{"compound": "hexagonal erbium disilicide", "method": "LDA", "largest spin moment on one atom [μB]": 2.534}
{"compound": "trigonal MgCd₅S₃Se₃", "space_group": "P3m1, No. 156", "method": "PBEsol", "hole mass (harmonic mean over directions) [m_e]": 0.299, "shear modulus (Hill average) [GPa]": 16.39, "Young's modulus (Hill average) [GPa]": 44.76, "elastic constant C11 [GPa]": 82.90, "elastic constant C12 [GPa]": 44.47}
{"compound": "SrFe2TiO6", "space_group": "R32", "method": "PET-OMat-S (machine-learned potential)", "remark": "not the ground state", "volume [Å³ per atom]": 11.8}
{"compound": "diamond-cubic Ge", "space_group": "Fd-3m", "method": "PBE", "Vickers hardness (empirical estimate) [GPa]": 6.764, "longitudinal speed of sound in a polycrystal [km/s]": 4.859, "transverse speed of sound in a polycrystal [km/s]": 2.979, "elastic Debye temperature [K]": 339.9, "expt.": "Knoop hardness 7.65 GPa, longitudinal speed of sound 5400 m/s (low frequency), transverse speed of sound 3.18 km/s (298 K, quasi-isotropic), Debye temperature 374 K (compiled low-temperature limit)"}
{"compound": "P2Te2S", "system": "sheet", "method": "HSE06", "theoretical band gap [eV]": 1.05}
{"compound": "orthorhombic VTiZr₂Si₄", "space_group": "Pmm2, No. 25", "system": "P = 12 GPa", "method": "LAK", "density of states within about 0.2 eV of the Fermi level [states/eV per atom]": 0.425}
{"compound": "CaMn2SnO6", "space_group": "Amm2", "method": "PBE+U", "largest spin moment on one atom [μB]": 3.760}
{"compound": "rhombohedral Al₂PAs", "space_group": "R3m, No. 160", "system": "+1% [0001] uniaxial strain", "method": "HSE06@PBE", "theoretical band gap [eV]": 2.02}